Simulation summary

CaMgSbI, sheet, two layers, parallel, I over Ca; rVV10; VBM depth below vacuum: 5.26 eV
Ag2BrI, free-standing 2D crystal, 180°-twisted bilayer, I-on-Ag stacking; LDA (remark: doubtful); CBM depth below vacuum: 5.14 eV
ZrCuSiAs-type LaZnAsO; DD-r2SCANH; median optical transition energy: 4.917 eV
LaYIr2As2 (Pmm2), 2/2 superlattice; PET-MAD-S 1.6 (machine-learned potential); K_0: 127 GPa
PtRhIn4 (Pmmn), 2/2 superlattice; MS0 (remark: doubtful: it includes the strain energy of another functional's geometry); formation enthalpy: -0.46 eV atom⁻¹
Ti4Ga2GeC (P-6m2), 2 + 2 superlattice; r2SCAN; formation enthalpy: -0.59 eV atom⁻¹
Ni4In3Sn3 (P2/m), 1/1 superlattice; r2SCAN; atomic volume: 17.9 Å³ per atom
TiAuGeSi (P4/nmm); LDA (remark: doubtful: it includes the strain energy of another functional's geometry); formation enthalpy: -0.32 eV atom⁻¹
RhSn2 (Cmce); WC (remark: doubtful: it includes the strain energy of another functional's geometry); formation enthalpy: -0.41 eV atom⁻¹
Cs3RbK2Bi2 (P3m1); PET-OMAD-S (machine-learned potential); K_0: 9 GPa
CoNiPt2 (Pmmm), 2/2 superlattice; EAM (force field); atomic volume: 12.7 Å³ per atom
Ag2AuIn (P3m1); LDA; formation enthalpy: -0.01 eV atom⁻¹
Ti2Ta2NbWCo2 (P-4m2), 1 + 1 superlattice; PET-OMat-S (machine-learned potential); K_0: 182 GPa
Ta2Nb2C3 (R3m), 4/4 superlattice; HSE06; calculated energy gap: 0.00 eV
NaCl-type SnSe; PBEsol; atomic volume: 26.3 Å³ per atom; vs measured: volume = 27.27 Å³/atom (diffraction)
CrMoB (P4/mbm), 1/1 superlattice; r2SCAN; atomic volume: 10.7 Å³ per atom
Pd2AlSn (Pmc21), 1/1 superlattice; r2SCAN; electronic density of states near the Fermi level (within about 0.4 eV): 0.257 states/eV per atom
CsRbCaMgSb2 (Pmm2), 1/1 superlattice; DD-r2SCANH; calculated energy gap: 2.15 eV
VSe2 (P-3m1); r2SCAN+D3(BJ) (remark: not the ground state; doubtful); atomic volume: 19.7 Å³ per atom
PdCu3 (I4/mmm); HSE06; electronic density of states near the Fermi level (within about 0.4 eV): 0.229 states/eV per atom
CeAuSbBi (Pmm2); r2SCAN (remark: doubtful: it includes the strain energy of another functional's geometry); formation enthalpy: -0.69 eV atom⁻¹
BGe2As (I-42d); PET-MAD-S 1.6 (machine-learned potential); θ_D from elastic constants: 417.9 K
RuSb (Pnma); BLYP (remark: doubtful: it includes the strain energy of another functional's geometry); formation enthalpy: 0.18 eV atom⁻¹
B2AsP (P-4m2), 2 + 2 superlattice; GFN1-xTB (tight binding); hole effective mass m_h* harmonically averaged over directions: 0.216 mₑ
Ti6WIr5 (Cmmm); BEEF-vdW (remark: doubtful: it includes the strain energy of another functional's geometry); formation enthalpy: -0.74 eV atom⁻¹
BaSrRuNbO6 (R-3m), 2/2 superlattice; r2SCAN; formation enthalpy: -2.74 eV atom⁻¹
wurtzite InAs; GFN1-xTB (tight binding); shear modulus (VRH average): 14.67 GPa; VRH Young's modulus: 40.30 GPa; elastic modulus C11: 73.52 GPa; elastic modulus C12: 44.45 GPa; elastic modulus C13: 37.86 GPa; elastic modulus C33: 90.90 GPa; vs measured: InAs (F-43m): shear modulus = 28 GPa, Young's modulus = 76 GPa (polycrystal)
Fe2CoPdNi4 (P4/mmm), 1 + 1 superlattice; PBEsol; atomic volume: 11.2 Å³ per atom
TiWSi2O8 (Pmm2), 2/2 superlattice; r2SCAN; formation enthalpy: -2.67 eV atom⁻¹
NiAs-type AlAs (P63/mmc); LDA; K_0: 93 GPa; vs measured: bulk modulus = 73 GPa (NiAs type, high-pressure phase, extrapolated to zero pressure, EDXD)
SbRh3 (Pm-3m); r2SCAN+rVV10 (remark: doubtful: it includes the strain energy of another functional's geometry); formation enthalpy: -0.28 eV atom⁻¹
Ni2Au (P-3m1); r2SCAN; magnetic moment: 0.48 Bohr magnetons per atom